Computed values

DFT-PBE run on Sc₅Ge₃ [P6₃/mcm, hexagonal] finished: calculated band gap = 0.0 eV
DFT-PBE run on L10 CoPt [P4/mmm] finished: formation energy = -0.1 eV per atom
r²SCAN+rVV10 run on NiLa₂Sb [Pnma, orthorhombic] finished: volume = 28 Å³ per atom
HSEsol run on AlNaS₂ [I4/mcm, tetragonal] finished: calculated band gap = 4.3 eV
r²SCAN+rVV10 run on cubic perovskite CaCsBr₃ [Pm-3m, cubic] finished: formation energy = -2.3 eV per atom
PBEsol+DMFT at 600 K run on α-NaMnO2 [C2/m], double counting: following, kelvin: 600 finished: magnetic ions' share of the states at the poorer edge of the gap by DMFT, taken as 0 if there is no gap or a wide band sets it = 67 %
DFT-r2SCAN run on Mn₂NiHgSe₄ [Pmn2₁, orthorhombic] finished: density = 5.76 g/cm³, energy above competing phases = 60 meV/atom, cohesive energy = 3.28 eV/atom, states at Fermi level = 0.05 per eV per atom
DFT-r2SCAN run on SnZr₂SrS₆ [P2₁/m, monoclinic] finished: formation energy = -1.7 eV per atom
DFT-HSE06 run on SnLiN [R3m, rhombohedral] finished: calculated band gap = 1.8 eV
DFT-r2SCAN run on Zn₂Au₂AgK [Cmmm, orthorhombic] finished: volume = 21 Å³ per atom
r²SCANh run on Cu₂Li₃O₄ [C2/m, monoclinic] finished: net magnetic moment = 0.0 μB per atom
a study of an altermagnet's splitting in HSE06 (with r²SCAN's k-mesh correction) run on Mn₂CuPbAgTe₄ [Cmc2₁, orthorhombic] (remark: from a coarse k-mesh) finished: mean altermagnetic splitting in HSE06 = 0.034 eV
DFT-PBE run on NdOs4B4 [P42/n] finished: formation energy = -0.4 eV per atom
r²SCAN+rVV10 run on Cr₂RbHTe₂ [P4/mmm, tetragonal] finished: largest atomic moment = 2.92 μB, magnetisation = 0.00 T, size of the spin polarisation at Fermi level = 0.0 %, lead of parallel spins over the best other order = -99 meV per magnetic atom
DFT-r2SCAN run on Ag3NiSeF3 [P63] finished: net magnetic moment = 0.2 μB per atom
DFT-HSE06 run on LiSrInP2 [I-4m2] finished: volume = 22 Å³ per atom
DFT-r2SCAN run on VCrNi2Si2 [P21/m] finished: formation energy = -0.5 eV per atom
DFT-r2SCAN run on alpha-MnSO₄ finished: calculated band gap = 3.7 eV
DFT-r2SCAN run on MoAl4 [Im-3m] finished: volume = 20 Å³ per atom
DFT-PBE run on SnSe₂ [Pnnm, orthorhombic] finished: volume = 28 Å³ per atom [expt.: SnSe2 (P-3m1): volume = 25.73 Å³/atom (diffraction)]
r²SCAN+U run on LiMnFeF6 [R3] finished: density = 3.58 g/cm³, energy above competing phases = 37 meV/atom
DFT-HSE06 run on PbCaSr [F-43m, cubic] finished: calculated least direct gap = 1.04 eV
DFT-r2SCAN run on NiCuO₂ [P2₁/m, monoclinic] finished: volume = 9 Å³ per atom
PBE0 run on Li₂BeC₂O₆ [C2, monoclinic] finished: formation energy = -1.9 eV per atom